Simulation summary

We ran rigid-ion Morse (force field) on Ba<sub>2</sub>ZrSnO<sub>6</sub> (space group P4/mmm, no. 123) (+0.5% uniaxial strain along [100]) and found that its volume per atom is 14.5 Å^3/atom. When SnSi<sub>4</sub>C<sub>5</sub> (space group Imm2, no. 44) (-0.5% biaxial strain in the (001) plane) is calculated with MACE-MPA-0 (machine-learned potential), the volume per atom is 11.5 Å^3/atom. We ran PET-MAD-S 1.6 (machine-learned potential) on Ni<sub>3</sub>Cu<sub>3</sub>Sn<sub>2</sub> (space group Pm, no. 6) (at 9 GPa) and found that its volume per atom is 12.4 Å^3/atom. When cubic perovskite CsZnF<sub>3</sub> is calculated with r2SCAN, the volume per atom is 15.0 Å^3/atom. When LaLuAl<sub>2</sub>O<sub>6</sub> (space group P-3m1, no. 164) (+1.5% biaxial strain in the (11-20) plane) is calculated with PBE, the volume per atom is 12.9 Å^3/atom. We ran PBEsol on PbCdSe<sub>2</sub> (space group P3m1, no. 156) and found that its volume per atom is 33.5 Å^3/atom. When BaSrRu<sub>2</sub>O<sub>6</sub> (space group Imm2, no. 44) (+1.6% biaxial strain in the (001) plane) is calculated with MACE-MPA-0 (machine-learned potential), the volume per atom is 13.2 Å^3/atom. We ran PBEsol on PbSnSeTe (space group P4/mmm) (-1% uniaxial strain along [110]) and found that its volume per atom is 29.8 Å^3/atom. We ran PBE on Ag<sub>3</sub>Cu<sub>2</sub>In (space group P-6m2, no. 187) (-1.5% biaxial strain in the (0001) plane) and found that its volume per atom is 16.7 Å^3/atom. When CuCl (space group Fm-3m) is calculated with PBEsol, the volume per atom is 15.7 Å^3/atom. In experiments on CuCl (P63mc), the volume is 21.25 Å³/atom (diffraction). We ran MACE-MPA-0 (machine-learned potential) on CsLiNb2O6 (space group R3m) and found that its volume per atom is 14.4 Å^3/atom. When A15 V<sub>3</sub>Pt (space group Pm-3n, no. 223) is calculated with SevenNet-l3i5 (machine-learned potential), the volume per atom is 14.0 Å^3/atom. As measured, it has a volume of 13.89 Å³/atom (diffraction). We ran PBEsol on BaSr3Si4N8 (space group Cm) (+3% biaxial strain in the (001) plane) and found that its volume per atom is 14.7 Å^3/atom. We ran PBEsol on Y<sub>5</sub>LuTa<sub>2</sub>O<sub>14</sub> (space group C2/m, no. 12) and found that its volume per atom is 12.8 Å^3/atom. When Pd (space group Fm-3m) is calculated with PBEsol, the volume per atom is 14.6 Å^3/atom. In the lab, it shows a volume of 14.75 Å³/atom (diffraction). We ran r²SCAN+rVV10 on TlI (space group Fm-3m) and found that its volume per atom is 42.3 Å^3/atom. Experiment gives TlI (Pm-3m) a volume of 36.99 Å³/atom (diffraction). When NiAuSn<sub>8</sub> (space group C222, no. 21) is calculated with PBEsol, the volume per atom is 23.5 Å^3/atom. When GeBi<sub>2</sub>SeTe<sub>3</sub> (space group Imm2, no. 44) is calculated with PBEsol, the volume per atom is 31.7 Å^3/atom. We ran r2SCAN on Pt<sub>4</sub>GeSi<sub>3</sub> (space group Pm, no. 6) (-1.2% biaxial strain in the (100) plane) and found that its volume per atom is 15.3 Å^3/atom. We ran LAK on TiSiO<sub>4</sub> (space group F-43m, no. 216) and found that its volume per atom is 20.7 Å^3/atom. When demicheleite-(Cl) (BiSCl) (space group Pnma, no. 62) (+3% uniaxial strain along [001]) is calculated with optB88-vdW, the volume per atom is 27.0 Å^3/atom. As measured, unstrained BiSCl (Pnma) has a volume of 25.33 Å³/atom (diffraction). When ZrMoN2 (space group P-6m2) (+1% uniaxial strain along [1-100]) is calculated with LDA, the volume per atom is 10.5 Å^3/atom. When BiNbC<sub>2</sub> (space group P6<sub>3</sub>mc, no. 186) is calculated with LDA, the volume per atom is 18.4 Å^3/atom. When δ′-NbN (space group P6<sub>3</sub>/mmc, no. 194) is calculated with PBEsol, the volume per atom is 10.4 Å^3/atom. Experimentally, it has a volume of 10.55 Å³/atom (diffraction). When MnRhNiSn (space group F-43m, no. 216) is calculated with RPBE, the volume per atom is 15.5 Å^3/atom. We ran PBEsol on hexagonal LaCl<sub>3</sub> (space group P6<sub>3</sub>/m, no. 176) (-0.8% biaxial strain in the (0001) plane) and found that its volume per atom is 25.5 Å^3/atom. We ran PET-OMAD-S (machine-learned potential) on Li<sub>6</sub>MgCl<sub>8</sub> (space group Fm-3m, no. 225) (-1.5% biaxial strain in the (110) plane) and found that its volume per atom is 17.2 Å^3/atom. When Ge<sub>3</sub>Si<sub>3</sub>N<sub>8</sub> (space group P-6, no. 174) (-1.5% biaxial strain in the (0001) plane) is calculated with PBEsol, the volume per atom is 11.2 Å^3/atom. We ran PBEsol on orthorhombic perovskite KNbO<sub>3</sub> and found that its volume per atom is 12.8 Å^3/atom. When KNbO3 (Amm2) is measured, the volume is 12.94 Å³/atom (diffraction). We ran PBEsol on NbFeCoSi (space group F-43m, no. 216) (-3% uniaxial strain along [110]) and found that its volume per atom is 12.1 Å^3/atom. We ran GFN1-xTB (tight binding) on Ge<sub>3</sub>Si (space group P-6m2, no. 187) (+2% uniaxial strain along [0001]) and found that its volume per atom is 24.0 Å^3/atom. When Pb2FeNbO6 (space group P4/mmm) (+2% uniaxial strain along [001]) is calculated with PBE (remark: not the ground state), the volume per atom is 13.2 Å^3/atom.